Simulation summary

ordered Ga0.25Al0.75As (Pm, monoclinic), neutral vacant As site (Va_As) (site 7 of 8), 32-atom cell | DFT-PBE | mean outward shift of the defect site's first shell of neighbours: -0.158 Å | largest shift of a host atom: 0.462 Å
Li3PS2Se2 (P-42_1m, tetragonal), (100) facet, 9.2 Å film | DFT-r2SCAN | ionization energy: 6.2 eV
Cs3P2Cl9 (P-3m1) | DFT-r2SCAN | lattice constant a: 7.407 Å | lattice constant c: 8.879 Å | density: 3.069 g/cm³ | mean distance to the nearest neighbour: 2.610 Å | mean distance from Cl to its nearest neighbour: 2.382 Å
Sn2CGe (R3m, rhombohedral), (11-20) facet, 7.8 Å film | revPBE | ionization energy: 4.1 eV
ordered BeHf0.25Ti0.75Si (P2/m, monoclinic), Ta substituting for Ti (Ta_Ti) (site 3 of 3), 1 in 6 | DFT-PBEsol | substitution energy: 0.6 eV
Fe3Co5Pt2 (P4/mmm, tetragonal), Ga substituting for Fe (Ga_Fe) (site 1 of 2), 16.7% Ga | DFT-PBEsol | density of states within about 0.4 eV of the Fermi level: 0.917 states/eV per atom | spin polarisation near the Fermi level: -54.98 % | net spin moment of the cell: 31.85 μB | largest spin moment on one atom: 2.750 μB
ZrSiO4 (P2) | DFT-PBEsol | volume: 17 Å³/atom; vs measured: ZrSiO4 (I41/amd): volume = 10.94 Å³/atom (diffraction)
InS (C2/m), sheet, 3 layers | PBEsol+D3(BJ) | calculated smallest direct gap: 1.788 eV; vs measured: bulk InS (orthorhombic, Pnnm): smallest direct gap = 2.58 eV (single crystal, 10 K, optical absorption)
SnGe2N4 (P2_1/m, monoclinic) | HSE06@PBE | calculated band gap: 2.5 eV
ordered InGa0.5Al0.5O3 (R-3, rhombohedral) | DFT-PBEsol | elastic Debye temperature: 545.5 K
ordered MoS1.25Se0.75 (P3m1, trigonal), Sb substituting for Se (Sb_Se) (site 3 of 3), 1 in 9 | DFT (LDA) (remark: doubtful) | net spin moment of the cell: 0.026 μB | largest spin moment on one atom: 0.003 μB
titanium monosulphide, (10-10) film, about 8 Å thick, with Se for the outermost S | DFT-PBE | mean distance to the nearest neighbour: 2.426 Å | height between the outermost atoms: 8.002 Å | distance from a replaced site to the nearest atom of the rest of the film: 2.612 Å
η-AuSn4 (Ccce, orthorhombic), (001) facet, 6.7 Å film | DFT-PBE | surface energy: 0.4 J/m2
GeSi5C5Sn (P3m1, trigonal), neutral antisite Ge on the C sublattice (Ge_C) (site 2 of 5), 36-atom cell, from the pure elements | DFT-PBE (remark: doubtful: it includes the strain energy of another functional's geometry) | defect formation energy: 2.3 eV
Cd3SSeTe (Imm2, orthorhombic) | DFT-PBE | mean electron mass: 0.06 m_e
Zr2SSe2Te (P3m1), As substituting for Se (site 4 of 4), 1 in 12 | r2SCAN+D3(BJ) | lattice constant a: 3.742 Å | lattice constant c: 25.98 Å | mean distance from the doped site to its 3 nearest neighbours: 2.617 Å | change in volume per atom: 0.308 %